Simulation summary

Within r2SCAN+U, Ba3V2O7 in I4/mmm is found to have a cell volume per atom of 14.0 Å³ per atom.
Ni6SiB in #123 was studied in r²SCAN, where its cell volume per atom equals 9.8 Å³ per atom.
Within r²SCAN, Mn2Fe3Al3 in #71 is found to have a cell volume per atom of 13.1 Å³ per atom.
OsVTe3 in P21/m was studied in r2SCAN+rVV10, where its cell volume per atom equals 25.6 Å³ per atom.
CdAlSbS in Pca21 was studied in r2SCAN+rVV10, where its cell volume per atom equals 26.7 Å³ per atom.
Within r2SCAN+rVV10, gunningite (ZnSO4·H2O) is found to have a cell volume per atom of 9.6 Å³ per atom. Measurements on it find a volume of 9.83 Å³/atom (diffraction).
Fe3Ir8 in #12 was studied in r2SCAN+rVV10, where its cell volume per atom equals 13.6 Å³ per atom.
magnesium phosphide in #206 was studied in r²SCAN, where its cell volume per atom equals 21.7 Å³ per atom. In experiments on it, the volume is 21.65 Å³/atom (diffraction).